Simulation summary

Cu₆HfY₂ in P6/mmm was studied in PET-OMat-S (machine-learned potential), where its incompressibility equals 89 GPa.
In₆Au₃Pd in P3m1 was studied in MACE-MPA-0 (machine-learned potential), where its incompressibility equals 58 GPa.
Within vdW-DF-cx, PbZn2O3 in Immm is found to have an incompressibility of 137 GPa.
Pd₃Mo in P6₃/mmc was studied in EAM (force field), where its incompressibility equals 152 GPa.
Sc4SiGeTe2 in P2/m was studied in MACE-MPA-0 (machine-learned potential), where its incompressibility equals 68 GPa.
Al₅Pt₄Ta in P4/mmm was studied in PET-OMat-S (machine-learned potential), where its incompressibility equals 174 GPa.
Zr₂HfBa₃As₆ in C2/m was studied in DFT (r2SCAN), where its incompressibility equals 68 GPa.
Al6N5P in R3 was studied in DFT (PBEsol), where its incompressibility equals 168 GPa.
Within SevenNet-l3i5 (machine-learned potential), InPdSr in Pnma is found to have an incompressibility of 50 GPa.
Within MACE-MPA-0 (machine-learned potential), ScOs2Ge2 in I4/mmm is found to have an incompressibility of 157 GPa.
Within DFT (PBEsol), δ-niobium nitride is found to have an incompressibility of 336 GPa. Experimentally, it has a bulk modulus of 319 GPa (on a polycrystal).
Sr₆N₂BiP in Fm3̄m was studied in PET-OMAD-S+D3(BJ) (machine-learned potential), where its incompressibility equals 51 GPa.
HgGeH₆ in Fm3̄m was studied in SevenNet-l3i5 (machine-learned potential), where its incompressibility equals 50 GPa.
Within PET-OMat-S (machine-learned potential), Ni₂MgSb in Fm3̄m is found to have an incompressibility of 112 GPa.
AlGa₂As₃ in Cmc2₁ (ordered, space group Cmc21, 33% unlike pairs) was studied in MACE-MPA-0 (machine-learned potential), where its incompressibility equals 72 GPa.
Within PET-MAD-S 1.6 (machine-learned potential), MgAg2GeSe4 in P1 is found to have an incompressibility of 47 GPa.
Within MACE-MPA-0+D3(BJ) (machine-learned potential), Tl2O2ClBr in Pmm2 is found to have an incompressibility of 22 GPa.
In₄Pt₃IrSr₂ in P4̄m2 (at the lattice parameters of Sr₂IrPt₃Al₄) was studied in DFT (r2SCAN), where its incompressibility equals 195 GPa.
Within DFT (PBEsol), ZnCa₂O₃ in Immm is found to have an incompressibility of 130 GPa.
SrKAs in P4/nmm was studied in PET-OMAD-S+D3(BJ) (machine-learned potential), where its incompressibility equals 20 GPa.
KYbSe₂ (potassium ytterbium diselenide) in P6₃/mmc was studied in PET-OMat-S (machine-learned potential), where its incompressibility equals 37 GPa.
SnAlLiSc in Pmmm was studied in HSE12s, where its incompressibility equals 66 GPa.
Within PET-OMat-S (machine-learned potential), HfSTe in F-43m is found to have an incompressibility of 36 GPa.
Within optB88-vdW, B2 HfRh is found to have an incompressibility of 187 GPa.